BiTiS2 [P-6m2, no. 187], shear strain of +1.8% between the [11-20] and [0001] directions
functional: GGA-PBEsol
total magnetic moment per atom: 0.1 Bohr magnetons per atom

Ba2CuSeO6 [Fm-3m]
functional: r²SCAN
total magnetic moment per atom: 0.1 Bohr magnetons per atom

AlCoRuMn [F-43m, no. 216]
functional: r2SCAN+SOC
total magnetic moment per atom: 0.8 Bohr magnetons per atom

tetragonal MnN, +1.6% (001) biaxial strain
functional: SCAN
total magnetic moment per atom: 0.0 Bohr magnetons per atom

RuNaF6 [R-3, no. 148], -0.5% (0001) biaxial strain
functional: r²SCAN
total magnetic moment per atom: 0.4 Bohr magnetons per atom

L12-ordered Pt3Co
functional: DFT-LDA
total magnetic moment per atom: 0.7 Bohr magnetons per atom
measured: saturation moment per atom = 0.7 μB

Al2AgCuCo4 [Cmmm, no. 65], biaxially strained by +4.5% in the (001) plane, cell otherwise fixed
functional: r²SCAN
total magnetic moment per atom: 0.8 Bohr magnetons per atom

BiCr2AgCl8 [I422, no. 97]
functional: HSE
remark: not the ground state
total magnetic moment per atom: 0.7 Bohr magnetons per atom

V2WTaS8 [Pmm2, no. 25], biaxially strained by +2.4% in the (010) plane, cell otherwise fixed
functional: rVV10
total magnetic moment per atom: 0.2 Bohr magnetons per atom

NiLiBr4 [I-4, no. 82]
functional: HSE
total magnetic moment per atom: 0.0 Bohr magnetons per atom

Zn3V [Fm-3m, no. 225]
functional: DFT-LDA
total magnetic moment per atom: 0.5 Bohr magnetons per atom

HfRuCoAl [F-43m], on the lattice of HfRuIrAl
functional: HSE
total magnetic moment per atom: 0.0 Bohr magnetons per atom

Ni2PtPd [P4/mmm, no. 123], using the FePtNi2 cell parameters
functional: SCAN
total magnetic moment per atom: 0.6 Bohr magnetons per atom

MoN2F4 [P-1]
functional: rVV10
total magnetic moment per atom: 0.3 Bohr magnetons per atom

Ti2Cu3Ga [R-3m], on the lattice of Sc2Cu3Ga
functional: r²SCAN
total magnetic moment per atom: 0.5 Bohr magnetons per atom

CdMnSr2O2Se2 [Cm, no. 8]
functional: HSE
total magnetic moment per atom: 0.0 Bohr magnetons per atom

TaFe2Al [Fm-3m], on the lattice of VFe2Al
functional: r²SCAN
total magnetic moment per atom: 0.0 Bohr magnetons per atom

RhCo [Amm2, no. 38], using the FeCo cell parameters
functional: OFR2
total magnetic moment per atom: 0.6 Bohr magnetons per atom

CuAgAsO4 [I-4, no. 82], shear strain of +1.5% between the [100] and [001] directions
functional: r2SCAN-L
total magnetic moment per atom: 0.1 Bohr magnetons per atom

PtV5 [Cmmm, no. 65], using the Ta5Pt cell parameters
functional: rev-vdW-DF2
total magnetic moment per atom: 0.0 Bohr magnetons per atom

Heusler Cu2MnSb
functional: PBEsol+SOC
total magnetic moment per atom: 1.0 Bohr magnetons per atom

SnRhIrMn [Pmmm, no. 47]
functional: DFT-LDA
remark: not the ground state
total magnetic moment per atom: 1.0 Bohr magnetons per atom

VAu2 [Cmcm]
functional: HSEsol
total magnetic moment per atom: 0.0 Bohr magnetons per atom

In3RuFe2 [P4/mmm, no. 123]
functional: WC
total magnetic moment per atom: 0.6 Bohr magnetons per atom